At the MACE-MPA-0 (machine-learned potential) level, rhombohedral Ag2CuAl4 [R3m, rhombohedral] shows an average volume per atom of 15.9 Å3/atom.
According to MS1, hexagonal Fe2GaC [P6_3/mmc, hexagonal] (remark: not the ground state) has a DOS near EF (about ±0.2 eV) of 0.601 states/eV per atom, an electron spin polarization in an energy window around EF of -61.91 % and a max. atomic spin moment ms of 1.451 μB.
At the hybrid DFT (HSE06) level, BaS [P63/mmc] shows an average volume per atom of 32.3 Å3/atom. As measured, BaS (Fm-3m) has a volume of 32.58 Å³/atom (diffraction).
At the HLE17 level, cubic YRhZn4 [F-43m, cubic] shows a strong-absorption onset (α = 10 μm⁻¹) of 0.797 eV, a power reflection coefficient at 589 nm of 59.83 %, a refractive index at 589 nm of 2.508, an imaginary part of the refractive index at 589 nm of 3.559, a refractive index at 193 nm of 0.872 and an imaginary part of the refractive index at 193 nm of 2.260.
According to DFT-PBEsol, orthorhombic ZnNi5 [Cmmm, orthorhombic] has a DOS near EF (about ±0.2 eV) of 1.266 states/eV per atom, an electron spin polarization in an energy window around EF of -58.28 %, a max. atomic spin moment ms of 0.415 μB, a magneto-crystalline anisotropy energy per atom (positive values indicate an easy axis) of -0.009 meV atom⁻¹, a volumetric magnetocrystalline anisotropy Kmc (positive for easy axis, negative for easy plane) of -0.140 MJ/m³ and a mL (most magnetic element) of 0.030 μB.
At the MACE-MPA-0 (machine-learned potential) level, trigonal RbCs5As2 [P3m1, trigonal] shows a formation energy from the elements of -0.25 eV per atom.
According to MACE-MPA-0+D3(BJ) (machine-learned potential), C5H11NO2 [P21/c] (at 4 GPa) (remark: without LO-TO splitting) has a highest Γ-point phonon frequency of 3440 1/cm.
According to DFT (r2SCAN), cubic WS3 [Pm-3m, cubic] (-0.5% [111] uniaxial strain) (remark: doubtful: the k-mesh, or the interpolation on it, may be too coarse) has a lattice parameter a of 4.664 angstrom, a density ρ of 4.582 g/cm^3, a mean nearest-neighbor separation of 2.332 angstrom, a shortest S nearest-neighbour distance of 2.332 angstrom, a first-shell S bond distance (max.) of 2.332 angstrom and an average Poisson strain of 0.189 %.